Calculated properties

We ran PBE+D3(BJ) on Ga2Te2S (Cc) and found that its maximum zone-centre vibrational frequency of the computational cell is 315.6 cm⁻¹. Experimentally, FeB (Pnma) has a formation enthalpy of -71.1 kJ/mol (orthorhombic, 298.15 K). We ran MACE-MPA-0 (machine-learned potential) on β-iron monoboride (#62) and found that its formation energy from the elements is -0.4 eV atom⁻¹. Measurements on undoped MgF2 (P42/mnm) find a band gap of 12.4 eV (reflectance). We ran DFT-PBEsol on a substitutional copper impurity at the magnesium site (Cu_Mg) in PdF2-type magnesium fluoride (12.5% Cu doping) and found that its calculated largest spacing between adjacent energy levels near the Fermi level is 4.317 eV and its calculated E_gap (HOMO-LUMO) is 0.000 eV. Measurements on MoO2 (P21/c) find a volume of 10.96 Å³/atom (diffraction). When molybdenum dioxide (MoO2) (#227) is calculated with BLYP, the average volume per atom is 14 A^3/atom. We ran PET-MAD-S 1.6 (machine-learned potential) on Cd2HgF6 (#71) and found that its formation energy from the elements is -2.2 eV atom⁻¹. When the (100) surface of MgPbO2 (P4/nmm) (8.0 Å film) is calculated with PBEsol+D3(BJ), the ionisation energy is 4.3 eV. When a neutral S vacancy in CaSO4 (Pmn21) (24-atom cell) is calculated with DFT-PBEsol, the mean radial displacement of the defect's first coordination shell (positive outward) is -0.295 Å and the maximum host-atom displacement is 0.688 Å. We ran DFT-PBE on a (11-20) film of ZnSe (about 8 Å thick, with S for the outermost Se) and found that its EA is 3.9 eV.